Benchmark for L21 Cu2ZrIn

### Volume
| source | value | notes |
|---|---|---|
| MACE-MPA-0 (machine-learned potential) | 16.7 Å³/atom | calculated |
| r²SCAN+SOC | 16.27 Å³/atom | calculated |
| DFT (PBEsol) | 15.95 Å³/atom | calculated |
| rMS-RPBEl | 16.34 Å³/atom | calculated |
| TPSS | 16.22 Å³/atom | calculated |
| r²SCAN+rVV10 | 16.09 Å³/atom | calculated |
| DFT (PBE) | 16.7 Å³/atom | calculated |
| WC | 16.04 Å³/atom | calculated |
| HSE06 hybrid DFT | 16.45 Å³/atom | calculated |
| PET-OMAD-S (machine-learned potential) | 15.95 Å³/atom | calculated |
| AM05 | 15.95 Å³/atom | calculated |
| r2SCAN meta-GGA | 16.28 Å³/atom | calculated |
| DFT-LDA | 15.4 Å³/atom | calculated |
| lab | 16.15 Å³/atom | diffraction |

### Lattice constant a
| source | value | notes |
|---|---|---|
| r2SCAN meta-GGA | 6.386 Å | calculated |
| DFT (PBEsol) | 6.346 Å | calculated |
| lab | 6.338 Å | - |
| lab | 6.37 Å | diffraction |